Calculated properties

Compound & Symmetry & System & Method & Remark & Result & experimental value \\
\hline
monoclinic Ge$_4$SSe$_2$Te & No. 6 & - & LDA & - & calculated bandgap 0.69 eV & - \\
orthorhombic ZnSnN$_2$ & No. 29 & - & LDA & doubtful: it includes the strain energy of another functional's geometry & configurational energy (Pna21 ordering taken as zero) 78.63 meV/atom & - \\
W3VS4Se4 & P-6m2 & - & r2SCAN+rVV10 & doubtful: it includes the strain energy of another functional's geometry & ΔE$_f$ -0.80 eV/atom & - \\
wurtzite-derived ZnSiN$_2$ & - & [010], [001] shear strain component = +4.5% & PBE & - & average electron effective mass 0.32 m₀ & - \\
rhombohedral Si$_2$CGe & No. 160 & uniaxial strain ∥ [0001]: +0.5% & GFN1-xTB (tight binding) & - & volume per atom 16.6 Å³ per atom & - \\
tetragonal CuCl & No. 129 & - & PBEsol & - & volume per atom 19.2 Å³ per atom & CuCl (P63mc): volume 21.25 Å³/atom (diffraction) \\
C & - & 2D form, uniaxial ε = -1.5% along the shortest lattice translation & PBE & - & nearest-neighbor distance averaged over all atoms 1.410 angstrom; z$_{max}$ − z$_{min}$ of the atomic positions 0.000 angstrom; distance from carbon to the closest atom in its first coordination shell 1.410 angstrom; longest C–neighbour distance in the first coordination sphere 1.423 angstrom; in-plane transverse strain 0.274 % & - \\
In3GaAl2N6 & Cm & +2% biaxial strain in the (100) plane & PBE & - & lattice constant a 12.22 angstrom; lattice constant b 3.414 angstrom; unit-cell edge length c 8.189 angstrom; density 5.578 g/cm³; nearest-neighbor distance averaged over all atoms 2.007 angstrom; distance from aluminum to the closest atom in its first coordination shell 1.901 angstrom & - \\
tetragonal SrNbO$_3$ & No. 127 & uniaxial strain ∥ [001]: +1.6% & PET-OMat-S (machine-learned potential) & - & volume per atom 13.7 Å³ per atom & unstrained SrNbO3 (Pnma): volume 13.07 Å³/atom (diffraction) \\
monoclinic SnSi$_3$CGe$_3$ & No. 8 & uniaxial strain ∥ [100]: -1% & GFN1-xTB (tight binding) & - & total energy per atom referenced to zero strain 0.719 meV/atom; uniaxial stress (+ tensile, − compressive) -1.151 GPa & - \\
tetragonal perovskite PbTiO$_3$ & - & ε$_{biax}$ = -2% in the (110) plane & PBEsol & doubtful & unit-cell edge length c 4.174 angstrom; distance from titanium to the closest atom in its first coordination shell 1.777 angstrom & unstrained PbTiO3 (tetragonal, P4mm): a = 3.902, c = 4.147 Å \\
Mg2ScGa3O8 & Cm & - & r2SCAN & doubtful: it includes the strain energy of another functional's geometry & ΔE$_f$ -2.63 eV/atom & - \\